Compound  Space group  System  Functional  Calculated minimum vertical band gap [eV]  experiment
InGaAl2P4  P-4m2  -  DFT-HSE06  2.395  -
Al3Ga2N5  Imm2  external pressure of 10 GPa  M06-SX  4.961  Al3Ga2N5 (alloy, P63mc): band gap = 5.0 eV (film, 10 K, band-edge photoluminescence peak)